First-principles data

| Formula | Space group | System | measured | Functional | Remark | Computed minimum direct energy gap [eV] |
|---|---|---|---|---|---|---|
| H-form P4O10 | - | - | - | r2SCANh | - | 7.81 |
| rhombohedral perovskite CsGeBr3 | - | after r2SCAN+rVV10 structural relaxation | - | HSE06 | - | 1.53 |
| Tb4GaSbS9 | Aea2 | on the r2SCAN structure | band gap 2.44 eV (orthorhombic) | G₀W₀@HSE06 | 4f levels left out | 3.71 |
| RbSn2Br5 | I4/mcm | - | optical gap 3.08 eV (powder, 295 K, diffuse reflectance) | B3LYP | - | 3.84 |
| TlBiS2 | R-3m | after r2SCAN+rVV10 structural relaxation | band gap 0.4 eV | G₀W₀@r2SCAN | - | 0.99 |
| CdI2-type FeI2 | - | structure optimized with r2SCAN+rVV10+U | - | r2SCAN0 | - | 4.16 |
| Mn4Nb2O9 | P-3c1 | - | - | HSE06 | - | 3.64 |
| TlHgCl3 | Pnma | - | band gap 2.74 eV (single crystal, 292 K, optical absorption edge) | r2SCAN-L | - | 2.82 |
| yellow-phase CsSnI3 | - | - | - | r2SCAN0 | - | 3.65 |
| NaSmP2S6 | P2_1/c | single point on the r2SCAN geometry | - | r2SCAN0 | 4f levels left out | 4.84 |
| chalcopyrite AgFeSe2 | I-42d | - | - | r2SCAN0 | - | 2.85 |
| Cd2SnO4 | Pbam | on the r2SCAN structure | - | GLLB-SC | - | 2.08 |